Within DFT (r2SCAN), CsAgF5 (P4/nmm) is found to have a volume per atom of 18.8 Å³ per atom.

TlAgOF2 (Pnma) was studied in DFT (r2SCAN), where its volume per atom equals 14.9 Å³ per atom.

Experimentally, BaTi(BO3)2 (R-3) has a volume of 11.92 Å³/atom (diffraction). dolomite-type BaTi(BO3)2 (R-3) was studied in DFT (PBE), where its volume per atom equals 12.4 Å³ per atom.

Within DFT (r2SCAN), Ti3Mo3Os2 (R32) is found to have a volume per atom of 15.3 Å³ per atom.

YIn2 (P63/mmc) was studied in DFT (r2SCAN), where its volume per atom equals 25.2 Å³ per atom.

Within r2SCAN+D4, (C4H8S2)(Br2) (P-1) is found to have a volume per atom of 12.8 Å³ per atom.

In the lab, BaIr2P2 (I4/mmm) shows a volume of 19.58 Å³/atom (diffraction). Within DFT (r2SCAN), BaIr2P2 (I4/mmm) is found to have a volume per atom of 20.0 Å³ per atom.

Within DFT (r2SCAN), KRhTe2 (R-3m) is found to have a volume per atom of 28.1 Å³ per atom.